Calculated properties

Q: What does r2SCAN meta-GGA give for orthorhombic InGaP<sub>2</sub> (space group Cmmm, #65)?
A: The longest distance from In to its first shell of neighbours is 2.586 Å.

Q: What does PBEsol+D3(BJ) give for trigonal CaAg<sub>2</sub>Te<sub>2</sub> (space group P-3m1, #164)?
A: The formation energy is -0.6 eV per atom.

Task: estimate the r2SCAN meta-GGA result for D019 Fe<sub>3</sub>Ga (space group P6<sub>3</sub>/mmc, #194) (-0.8% biaxial strain parallel to (10-10)).
Answer: volume 12 Å³ per atom
Experiment gives unstrained Fe3Ga (Pm-3m) a volume of 12.67 Å³/atom (diffraction).

Q: What does DFT (PBEsol) give for trigonal SnGe<sub>12</sub>Si<sub>3</sub> (space group P3m1, #156) ((0001)-plane biaxial strain: +3%, cell clamped out of plane)?
A: The energy relative to the unstrained cell is 21.05 meV/atom and the mean in-plane stress, positive in tension is 4.507 GPa.

Task: estimate the SevenNet-l3i5 (machine-learned potential) result for monoclinic CuSn (space group P2<sub>1</sub>/m, #11) (remark: without LO-TO splitting).
Answer: highest zone-center phonon frequency 175 cm⁻¹

Task: estimate the HSE06 hybrid DFT result for tetragonal LiCd<sub>2</sub>GaO<sub>4</sub> (space group I-42m, #121).
Answer: density 5.581 g/cm³, mean distance to the nearest neighbour 1.968 Å, lattice constant a 4.793 Å, lattice constant c 9.468 Å and mean distance from the Cd site to its 4 nearest neighbours 2.177 Å

Task: estimate the r2SCAN+SOC result for tetragonal Pt<sub>3</sub>In (space group I4/mmm, #139).
Answer: calculated band gap 0.0 eV
Experiment gives Pt3In (Cu3Au type, Pm-3m) a band gap of 0 eV (a metal, no gap).

Q: What does MACE-MPA-0 (machine-learned potential) give for tetragonal SnAlSe (space group P4/nmm, #129) (remark: without LO-TO splitting)?
A: The highest zone-center phonon frequency is 187 cm⁻¹.

Q: What does PET-OMat-S (machine-learned potential) give for tetragonal ZrTiAu (space group I4mm, #107)?
A: The elastic constant C44 is 66.90 GPa, the Poisson's ratio (Hill average) is 0.321, the longitudinal speed of sound in a polycrystal is 4.420 km/s, the transverse speed of sound in a polycrystal is 2.271 km/s and the elastic Debye temperature is 282.8 K.

Task: estimate the HISS+SOC result for orthorhombic LaCuGa<sub>2</sub>Al (space group Imm2, #44).
Answer: calculated band gap 0.0 eV

Task: estimate the DFT (PBEsol) result for tetragonal LuPd<sub>2</sub>Ga<sub>2</sub> (space group I4/mmm, #139) (remark: doubtful: the cell is unstable against strain in DFT).
Answer: elastic constant C11 107.5 GPa, elastic constant C12 128.4 GPa, elastic constant C13 112.1 GPa, elastic constant C33 182.3 GPa and elastic constant C44 44.26 GPa

Q: What does AM05 give for wurtzite SiGe (space group P63mc) (at 4 GPa)?
A: The lowest optical phonon at the zone centre (negative if imaginary) is 56.23 cm⁻¹.

Task: estimate the r2SCAN meta-GGA result for PdSnF6 (space group R-3) (+0.75% biaxial strain in the (0001) plane) (remark: doubtful: two programs disagree under PBEsol).
Answer: volume 15 Å³ per atom

Task: estimate the MACE-MPA-0 (machine-learned potential) result for orthorhombic Y<sub>2</sub>NiSi (space group Amm2, #38) (keeping the Y<sub>2</sub>IrSi lattice).
Answer: lowest optical phonon at the zone centre (negative if imaginary) 107.7 cm⁻¹

Task: estimate the DFT (PBEsol) result for Cd2InGa3O8 (space group R-3m).
Answer: mean electron effective mass 0.18 electron masses

Q: What does r2SCAN meta-GGA give for Cu (space group Fm-3m) (+1% uniaxial strain along [001])?
A: The density is 9.218 g/cm³, the mean distance to the nearest neighbour is 2.518 Å, the shortest distance from Cu to its first shell of neighbours is 2.518 Å, the longest distance from Cu to its first shell of neighbours is 2.536 Å and the mean transverse strain is -0.426 %.
When unstrained Cu (fcc, Fm-3m) is measured, the density is 8.9 g/cm³.

Q: What does DFT (PBEsol) give for SnCSi (space group Imm2)?
A: The formation energy is 0.6 eV per atom.

Q: What does r2SCAN+D3(BJ) give for tetragonal AgZnPO<sub>4</sub> (space group I-4, #82) (-1.6% biaxial strain parallel to (001))?
A: The energy relative to the unstrained cell is 1.073 meV/atom and the mean in-plane stress, positive in tension is -0.751 GPa.

Task: estimate the r2SCAN meta-GGA result for tetragonal Ba<sub>2</sub>MgTe<sub>2</sub>F<sub>2</sub> (space group P-4m2, #115) (remark: doubtful).
Answer: hole mass (harmonic mean over directions) 0.886 m_e

Task: estimate the HSE06 hybrid DFT result for Y2TeSeF2 (space group C2/m) (+1% biaxial strain in the (010) plane, other dimensions held).
Answer: calculated smallest direct gap 1.667 eV

Q: What does PBEsol+D3(BJ) give for trigonal In<sub>2</sub>GaAsSb<sub>2</sub> (space group P3m1, #156)?
A: The formation energy is -0.1 eV per atom.

Q: What does r2SCAN meta-GGA give for orthorhombic SrCuZn<sub>2</sub>Sn (space group Imm2, #44) (keeping the SrAuZn<sub>2</sub>Sn lattice)?
A: The density of states within about 0.2 eV of the Fermi level is 0.456 states/eV per atom, the Drude plasma energy (mean over directions) is 5.556 eV and the resistivity times mean free path, ρλ (mean over directions) is 12.61 10⁻¹⁶ Ω m².

Q: What does DFT (PBEsol) give for GaAl2PBi2 (space group P3m1)?
A: The formation energy is 0.0 eV per atom.

Task: estimate the DFT (PBEsol) result for tetragonal ZnMnP (space group P4/nmm, #129) (remark: doubtful: it relaxed to a cell whose proportions differ from the given one's by over 8%).
Answer: elastic constant C13 111.2 GPa, elastic constant C33 293.2 GPa, elastic constant C44 65.56 GPa, largest spin moment on one atom 0.634 μB, Poisson's ratio (Hill average) 0.300 and longitudinal speed of sound in a polycrystal 6.256 km/s